Computed values

[r2SCAN+rVV10] Tl4TeSe5 (space group I4/m, #87): D_calc = 8.14 g/cc, energy above the lowest-energy combination of other phases = 36 meV/atom, atomisation energy per atom = 2.80 eV per atom, total DOS at the Fermi energy = 0.53 per eV per atom
[r2SCAN meta-GGA] MnAu (space group P4/mmm), (112) surface: vacuum work function = 4.14 eV
[GGA-PBEsol] Sr2NiScPO3 (space group P4/nmm): formation energy per atom = -2.48 eV per atom
[r2SCAN meta-GGA] TaNi9Ge2 (space group P4/mmm): net spin moment = 0.00 Bohr magnetons per atom
[r2SCAN meta-GGA] Ba3PdZn2 (space group C2/m, #12): formation energy per atom = -0.34 eV per atom
[G0W0@r2SCAN] HfCl4 (space group P2/c, #13): minimum direct band gap Eg (G0W0 on r2SCAN) = 6.71 eV, difference between the direct and fundamental band gaps (G0W0 from r2SCAN) = 0.04 eV
[r2SCAN meta-GGA] Sc3Zr5N8 (space group R-3m, #166), interstitial S atom (S_i) (remark: with one N atom pushed out of its site, with the framework broken): binding energy of a single interstitial S atom = -5.00 eV
[r2SCAN+rVV10] BaPtBi (space group Pnma, #62): bulk modulus = 64 GPa
[HSE06 hybrid DFT] Mg2GeO4 (space group Fd-3m): theoretical direct band gap = 5.22 eV; vs experiment: Mg2GeO4 (spinel, Fd-3m): optical gap 5.1 eV (film, spectroscopic ellipsometry)
[RPBE] L12 TaCo3, (111) slab: ΔE_H (RPBE) = -0.77 eV, ΔE_N (RPBE) = -1.30 eV, DFT-RPBE ΔΔE_ads(H − N) = 0.536 eV
[r2SCAN+rVV10] ICl (space group P21/c): mean atomic volume = 33.5 Å3/atom; vs experiment: volume 35.72 Å³/atom (diffraction)
[r2SCAN meta-GGA] Cr8O21 (space group P-1, #2): D_calc = 3.09 g/cc, energy above the lowest-energy combination of other phases = 25 meV/atom, atomisation energy per atom = 4.84 eV per atom
[HSE06 hybrid DFT] double perovskite NaCa2IO6: theoretical bandgap = 5.05 eV
[the study of adsorption in HSE06+D4 (starting from r2SCAN's structures)] Y2Mo3O12 (space group Pba2), (100) surface: adsorption energy of hydrogen from HSE06 with the D4 dispersion correction = 0.45 eV
[r2SCAN+rVV10] tetragonal TmAgTe2, neutral vacancy on the Te sublattice (V_Te), Te-rich: formation energy = 2.95 eV
[HSE06 hybrid DFT] Sb2Se3 (space group P21/c): theoretical bandgap = 1.46 eV; vs experiment: Sb2Se3 (Pnma): band gap 1.15 eV